At the PBEsol level, SnVS$_3$Se (Ima2, No. 46) shows a volume per atom of 21.7 Å^3/atom.
At the PET-OMAD-S (machine-learned potential) level, In$_7$N$_3$As$_3$Sb (Imm2, No. 44) shows a formation energy per atom of 0.08 eV atom⁻¹.
At the MACE-MPA-0 (machine-learned potential) level, intermetallic TiW$_2$CrCo$_8$ (P3m1, No. 156) (remark: without LO-TO splitting) shows a top zone-centre optical mode of 340 1/cm.
At the PBEsol+DMFT level, intermetallic CrPdNi$_6$ (P4/mmm, No. 123) shows a largest long-lived d-shell local moment in the paramagnetic state of 1.408 μ_B, a highest instantaneous on-site magnetic moment of the d electrons of 2.501 μ_B and a mass enhancement m*/m of 1.969.
According to r²SCAN, intermetallic Y$_2$ScRu$_9$ (R-3m, No. 166) has a theoretical density of 9.255 g cm⁻³, an avg. NN distance r$_{NN}$ of 2.674 Å, a lattice constant a of 5.184 Å, a unit cell dimension c of 26.19 Å and an average Ru-site bond length (first coordination sphere) of 2.621 Å.
At the r²SCAN level, intermetallic Pt$_2$Au$_3$ (R-3m, No. 166) shows a DOS within ~0.2 eV of E$_F$ of 0.433 states/eV per atom.
According to WC, beryllium manganese sulfide (BeMnS$_2$) (I-42d, No. 122) (under an applied pressure of 1.5 GPa) has a volume per atom of 16.4 Å^3/atom.
At the RPA@r2SCAN level, WCrFe (Imma) shows a formation energy per atom of 0.08 eV atom⁻¹.
At the PBEsol+DMFT level, Cu2NiMoO6 (R3) (on the lattice of Mn2NiMoO6) shows a calculated band-gap energy of 1.47 eV.
At the HISS level, KNaMnCl6 (P312) (remark: doubtful) shows an electron effective mass of 3.03 m0.
At the MACE-MPA-0 (machine-learned potential) level, zinc-blende MnTe (biaxially strained by +0.75% in the (111) plane) shows a strain energy per atom of 0.721 meV atom⁻¹ and an average in-plane stress (tensile positive) of 0.467 GPa.
According to MACE-MPA-0 (machine-learned potential), B$_4$NAsSb$_2$ (Amm2, No. 38) (remark: without LO-TO splitting) has a top zone-centre optical mode of 638 1/cm.
At the LDA+U level, cesium thallium chromium fluoride (Cs$_2$TlCrF$_6$) (Fm-3m, No. 225) shows a Voigt–Reuss–Hill shear modulus of 18.18 GPa, a Young's modulus E in the Hill approximation of 48.83 GPa, a C$_{11}$ of 99.68 GPa, a C$_{12}$ of 28.03 GPa, a C$_{44}$ of 11.11 GPa and a highest spin magnetic moment among all atomic sites of 2.541 μ_B.
According to r²SCAN, titanium tantalum gallium carbide (TiTaGaC) (P-3m1, No. 164) (same cell size and shape as HfTaGaC) has a R at 589 nm of 50.53 %, a n(589 nm) of 3.708, a k (589 nm) of 2.796, a n(193 nm) of 1.699 and a k (193 nm) of 2.384.
According to rev-vdW-DF2, OsHBr$_2$Cl$_4$ (C2/m, No. 12) has a net magnetic moment μ of 0.38 Bohr magnetons per atom.
At the HSE12 level, NbTiPt2S8 (C2/m) shows a calculated band-gap energy of 0.00 eV.
According to PBEsol+DMFT, Ga$_2$CuIr$_2$CrZr$_2$ (P-4m2, No. 115) has a largest long-lived d-shell local moment in the paramagnetic state of 2.180 μ_B and a highest instantaneous on-site magnetic moment of the d electrons of 2.788 μ_B.
At the SCAN0 level, zirconium tin sulfide (ZrSnS$_4$) (P-4m2, No. 115) (-3% uniaxial deformation along [001], cell otherwise fixed) shows a calculated band-gap energy of 2.72 eV.
At the PET-OMAD-S (machine-learned potential) level, rock-salt InP (Fm-3m) (+1.6% uniaxial strain along [110]) shows a volume per atom of 20.5 Å^3/atom. In experiments on unstrained InP (F-43m), the volume is 25.41 Å³/atom (diffraction).
At the MACE-MPA-0 (machine-learned potential) level, intermetallic Nb$_2$Cu$_3$Al (P6$_3$/mmc, No. 194) shows a volume per atom of 14.3 Å^3/atom.
According to r2SCAN+rVV10, chromium bismuth oxide (CrBiO$_3$) (Pm-3m, No. 221) (same cell size and shape as TiBiO$_3$) has a DOS within ~0.2 eV of E$_F$ of 0.068 states/eV per atom, a spin polarization ratio near the Fermi energy of 85.84 % and a highest spin magnetic moment among all atomic sites of 2.485 μ_B. In the lab, unstrained CrBiO3 (C2/c) shows an ordered moment of 2.55 μB (for Cr, by neutron diffraction).
At the HSE06 level, barium calcium lead oxide (Ba$_3$CaPb$_2$O$_8$) (P-3m1, No. 164) shows a formation energy per atom of -1.96 eV atom⁻¹.
At the r²SCAN level, Hf4MnRh3 (P4/mmm) (+1.6% uniaxial strain along [110]) shows a lattice constant a of 3.271 Å, a unit cell dimension c of 12.62 Å, a theoretical density of 13.26 g cm⁻³, an avg. NN distance r$_{NN}$ of 2.754 Å, a shortest Hf–neighbor distance in the first coordination shell of 2.736 Å and a longest Hf–X distance (X = first-shell neighbor) of 3.271 Å.
At the LDA level, C$_4$H$_9$PO$_4$Se (Pc, No. 7) shows an electron effective mass of 3.16 m0.
According to MACE-MPA-0 (machine-learned potential), intermetallic Mo$_4$CrMn$_3$ (P4/mmm, No. 123) (biaxially strained by +1% in the (001) plane) has a strain energy per atom of 2.739 meV atom⁻¹ and an average in-plane stress (tensile positive) of 3.237 GPa.
At the PBEsol+U+SOC level, uranium oxide (U$_3$O$_8$) (Cmmm, No. 65) (relaxed from C222) shows a calculated band-gap energy of 1.00 eV. In the lab, U3O8 (Amm2) shows a band gap of 1.89 eV (film, UV-vis spectroscopy).
According to r2SCAN+D3(BJ), C6H16O4P2 (P-1) has an electron effective mass of 1.09 m0.
According to PBEsol, MgPd5In2 (I4/mmm) (remark: without LO-TO splitting) has a top zone-centre optical mode of 282 1/cm.
At the rVV10 level, 1T-Sc$_2$CCl$_2$ (remark: doubtful) shows a m$_h$* (harmonic average over directions) of 0.988 m0.
At the PET-OMat-S (machine-learned potential) level, Al$_2$Ta$_4$CN (P-31m, No. 162) shows a formation energy per atom of -0.62 eV atom⁻¹.
According to r²SCAN, PbZnTe2 (I-42d) has a volume per atom of 36.6 Å^3/atom.
At the PET-MAD-S 1.6 (machine-learned potential) level, sodium mercury gallium sulfide (NaHg$_2$GaS$_4$) (I-42m, No. 121) (remark: without LO-TO splitting) shows a top zone-centre optical mode of 342 1/cm.